First-principles data

At the r2SCAN meta-GGA level, Cr6 Ga1 Ge1 (space group Pm-3) shows an elastic constant (C11) of 221 GPa, an elastic constant (C12) of 15.2 GPa and an elastic constant (C44) of 92.7 GPa.
At the r2SCAN meta-GGA level, NiP3 (space group Im-3) shows a mean Bader charge (Ni) of 0.21 e and a mean Bader charge (P) of -0.07 e.
At the r2SCAN+rVV10 level, BaSnBi (space group Cmcm) shows a mean Bader basin volume (Ba) of 29.6 Å³, a mean Bader basin volume (Sn) of 34.5 Å³ and a mean Bader basin volume (Bi) of 41.7 Å³.
At the r2SCAN meta-GGA level, K3DySi2O7 (space group P63/mcm) (remark: 4f levels left out) shows a calculated least direct gap of 4.28 eV.
According to r2SCAN+SOC, Fe1 Ga1 Mn4 (space group C2/m) has a magnetic anisotropy constant of 0.32 MJ/m³ and a magnetic anisotropy energy of 0.032 meV per magnetic atom.
At the r2SCAN+rVV10 shifted to the HSE06 gap level, Ag3 Cu1 In4 Te8 (space group P-4) shows a calculated onset above band gap of 0.05 eV, an onset of direct absorption at 10 per μm of 2.01 eV, a direct absorption at 589 nm of 14 per μm and an efficiency of an ideal solar cell 0.5 μm thick by direct absorption of 29.5 %.
At the r2SCAN+rVV10 level, Au2 Bi2 Ca1 Eu1 (space group P3m1) shows a site moments (Eu) of 6.86 μB.
According to r2SCAN meta-GGA, Ir2 Mg3 Sr4 (space group C2/m) has a wavelength (dip in reflectance) of 420 nm and a reflectance (dip in reflectance) of 40 %.
As measured, Fe (Im-3m) has a volume of 11.84 Å³/atom (diffraction). According to r2SCAN meta-GGA, hcp iron (space group P6_3/mmc) has a volume of 12.2 Å³ per atom.
At the r2SCAN meta-GGA level, Fe5 Ir1 (space group Cmmm) shows a permittivity at 633 nm (ε1) of -2.5 and a permittivity at 633 nm (ε2) of 23.
At the r2SCAN+U level, Ca2LaMoO6 (space group P21/c) shows a field gradient Vzz (Ca) of -3.52 ×10²¹ V/m², a field gradient's asymmetry (Ca) of 0.88, a quadrupole coupling size (Ca) of 3.47 MHz, a highest NQR line (Ca) of 0.681 MHz, a field gradient Vzz (La) of -13.5 ×10²¹ V/m² and a field gradient's asymmetry (La) of 0.60.
According to r2SCAN meta-GGA, Au31 Mn9 (space group P4/m) has a nearest neighbours (Mn–Au) of 2.83 Å and a nearest neighbours (Au–Au) of 2.86 Å.